{"compound": "orthorhombic RuFe5Ti3Si3", "space_group": "Imm2, no. 44", "method": "DFT-HSE06", "theoretical VBM–CBM gap [eV]": 1.73}
{"compound": "orthorhombic Ti2HfGeO8", "space_group": "Immm, no. 71", "system": "point defect F_{O} (next to 1 Hf and 2 Ti), 1/32 substitution", "method": "DFT-PBEsol", "remark": "doubtful: the moment doesn't fit the electron count, so bands are partly filled on this k-mesh", "net μ_spin per cell [Bohr magnetons]": 0.766, "max. atomic spin moment m_s [Bohr magnetons]": 0.137}
{"compound": "tetragonal TiNH", "space_group": "P4/nmm, no. 129", "method": "DFT (LDA)", "volume per atom [Å³/atom]": 9.1}
{"compound": "trigonal Ni2ScLaSi2", "space_group": "P-3m1, no. 164", "method": "PET-OMat-S (machine-learned potential)", "compression modulus [GPa]": 106}
{"compound": "triclinic MoNa4N2O2", "space_group": "P-1, no. 2", "method": "DFT-PBEsol", "formation energy from the elements [eV atom⁻¹]": -1.14}
{"compound": "NbW3SSe7", "space_group": "Pm", "system": "neutral W vacancy (site 1 of 3), 24-atom cell, from the pure elements", "method": "r2SCAN+rVV10", "remark": "doubtful: the cell, or its vacuum, may be too small for this result", "E_f [eV]": 3.73}
{"compound": "isoferroplatinum (Pt3Fe)", "system": "point defect Sc_{Pt}, dopant: Sc, 4.17%", "method": "PBEsol+DMFT", "remark": "not the ground state", "largest screened d-shell local moment in the paramagnetic phase [Bohr magnetons]": 2.887, "largest instantaneous d-shell moment m_inst [Bohr magnetons]": 3.029}
{"compound": "monoclinic Pt3Ni2Co2Mn", "space_group": "Cm, no. 8", "method": "WC", "net magnetic moment μ [Bohr magnetons per atom]": 1.24}
{"compound": "monoclinic Sn2La5O12", "space_group": "C2/m, no. 12", "system": "neutral point defect V_{Sn}, pure-element reservoirs, 38-atom supercell", "method": "mBEEF", "remark": "doubtful: it includes the strain energy of another functional's geometry", "E_f [eV]": 9.99}
{"compound": "monoclinic TaTbO4(010) surface", "space_group": "C2/c, no. 15", "system": "5.5 Å thick layer", "method": "DFT-r2SCAN", "remark": "doubtful: the cell isn't fully relaxed", "theoretical VBM–CBM gap [eV]": 1.32, "expt.": "bulk TaTbO4 (C2/c): band gap 4.0 eV (optical transmittance)"}
{"compound": "monoclinic PdBaO3(100) surface", "space_group": "C2/m, no. 12", "system": "4.9 Å thick layer", "method": "DFT-HSE06", "conduction band minimum below the vacuum level [eV]": 1.65}
{"compound": "Sr2ZnAsBi", "space_group": "P21/m", "system": "neutral Zn-on-Sr antisite (3-fold site), 30-atom cell", "method": "DFT-r2SCAN", "average outward relaxation of the first-neighbor shell around the defect [Å]": -0.103, "maximum atomic displacement in the host lattice [Å]": 0.154}